First-principles data

Crystal & Space group & Case & experimental value & Method & Volume [Å³ per atom] \\
\hline
MgVAsO6 & Cm & at 4.5 GPa & - & PBEsol & 10.4 \\
tetragonal Al$_3$PAs$_2$ & I$\bar{4}$m2 & - & - & optB88-vdW & 22.6 \\
trigonal Al$_2$AsSb & P3m1 & - & - & PET-OMat-S+D3(BJ) (machine-learned potential) & 25.9 \\
rhombohedral Cr$_3$AsO$_7$ & R3m & - & - & PBE+U & 12.7 \\
KLaZr2O6 & Pmm2 & - & - & r²SCAN & 14.2 \\
orthorhombic TlPbI$_3$ (thallium lead iodide) & Cmcm & - & volume = 40.81 Å³/atom (diffraction) & r²SCAN & 42.2 \\
monoclinic ScInAl$_2$N$_4$ & Pm & - & - & PBEsol & 12.6 \\
trigonal WZrSe$_4$ & P3m1 & - & - & r²SCAN+rVV10 & 23.2 \\
monoclinic LiAgCSe$_3$ & Cc & - & - & PBEsol & 20.6 \\
alpha-tellurium dioxide & - & -2.4% [110] uniaxial strain & unstrained TeO2 (P41212): volume = 14.70 Å³/atom (diffraction) & r²SCAN & 14.6 \\
wurtzite AlN & P63mc & -0.8% biaxial strain in the (0001) plane & unstrained AlN (P63mc): volume = 10.43 Å³/atom (diffraction) & SevenNet-l3i5 (machine-learned potential) & 10.5 \\
rhombohedral Ag6SiCrO8 & No. 146 & - & - & PBE & 15.2 \\
monoclinic BaSrSb$_4$O$_{12}$ & P2/m & +0.75% [100] uniaxial strain & - & MACE-MPA-0 (machine-learned potential) & 15.8 \\
tetragonal KCoF$_3$ (potassium cobalt trifluoride) & P4/mmm & - & KCoF3 (Pm-3m): volume = 13.49 Å³/atom (diffraction) & r²SCAN & 13.1 \\
orthorhombic TiMoGeSi$_3$ & Amm2 & - & - & PBEsol & 14.0 \\
orthorhombic Fe$_2$Pt$_3$Ni$_3$ & Pmm2 & - & - & EAM (force field) & 12.2 \\
rhombohedral Ni$_3$Cu$_3$Sn$_2$ & R$\bar{3}$m & - & - & PBE & 13.8 \\
trigonal SbBP$_2$ & P3m1 & - & - & r²SCAN & 18.2 \\
orthorhombic W$_2$MoSi$_6$ & C222 & -0.5% (001) biaxial strain & - & PBE & 13.5 \\
orthorhombic AlBAs$_2$ & I2$_1$2$_1$2$_1$ & - & - & PBEsol & 17.9 \\
tetragonal Al$_2$GaAs$_3$ & I$\bar{4}$m2 & +3% (110) biaxial strain & - & PBEsol+D3 & 23.5 \\
rhombohedral BiSbSeTe$_2$ & R3m & +0.75% (0001) biaxial strain & - & PET-OMAD-S+D3(BJ) (machine-learned potential) & 29.1 \\
B2 RuTi & - & - & volume = 14.42 Å³/atom (diffraction) & PBEsol & 14.1 \\
orthorhombic CaCdZn$_2$O$_4$ & Amm2 & - & - & PBE & 15.5 \\
orthorhombic ZrSi$_2$O$_6$ & C222 & -4.5% (100) biaxial strain & - & PBEsol & 16.4 \\
hexagonal NbPBr & P$\bar{6}$m2 & -1.5% (0001) biaxial strain & - & PBE+D3(BJ) & 19.3 \\
trigonal Ni$_2$AgSn$_2$ & P3m1 & - & - & PBEsol & 16.6 \\
orthorhombic Ba$_2$SrHfTi$_2$O$_9$ & Cmmm & - & - & MACE-MPA-0 (machine-learned potential) & 13.4 \\
orthorhombic NiInSn & Amm2 & - & - & PBEsol & 18.9 \\
tetragonal LaAlGe (lanthanum aluminum germanide) & I4$_1$md & - & volume = 23.23 Å³/atom (diffraction) & r²SCAN & 23.5 \\
L10 PdHg & - & - & volume = 16.95 Å³/atom (diffraction) & PBEsol & 17.1 \\
Si4C3Ge & Cm & -3% uniaxial strain along [100] & - & PBEsol & 12.4 \\